LiGaSi$_2$N$_4$ in I$\bar{4}$ by r2SCAN+rVV10 → atomic volume 9.8 Å3/atom
MgCu2-type ScFe$_2$ by r2SCAN meta-GGA → atomic volume 14.5 Å3/atom; vs expt.: volume = 14.53 Å³/atom (diffraction)
SrCaLaH$_7$ in P3m1 by r2SCAN meta-GGA → atomic volume 13.4 Å3/atom
Li$_2$IrPd in R$\bar{3}$m by r2SCAN meta-GGA → atomic volume 13.4 Å3/atom